Task: estimate the r2SCAN meta-GGA result for CsPbI₃ (cesium lead triiodide) in Cmcm, orthorhombic.
Answer: volume per atom 47 A^3/atom
Experiment gives CsPbI3 (Pnma) a volume of 44.39 Å³/atom (293 K, diffraction).

Task: estimate the HSE03 result for YGe₂TaO₈ in I4̄m2, tetragonal.
Answer: computed energy gap 5.1 eV

Task: estimate the DFT (PBEsol) result for CrPb4S2Te3 in I4mm.
Answer: net spin moment 0.4 μB/atom

Q: What does DFT-LDA give for LaMnGe in Pmmn, orthorhombic (90-degree spiral spin configuration)?
A: The net spin moment is 0.0 μB/atom.

Task: estimate the PET-OMat-S (machine-learned potential) result for epsilon-iron monosilicide (under an applied pressure of 4 GPa) (remark: without LO-TO splitting).
Answer: ω_max(Γ) 480 cm⁻¹
Experiment gives FeSi (cubic B20, P213) at ambient pressure a highest zone-centre phonon of 436 cm⁻¹ (Raman scattering).

Task: estimate the MACE-MPA-0 (machine-learned potential) result for NiPt in P2/m, monoclinic.
Answer: volume per atom 13 A^3/atom

Q: What does DFT-LDA give for TlBi₂ in P6/mmm, hexagonal?
A: The volume per atom is 30 A^3/atom.

Task: estimate the WC result for NiGe2 in C2/m.
Answer: density of states within about 0.2 eV of the Fermi energy 0.338 states/eV per atom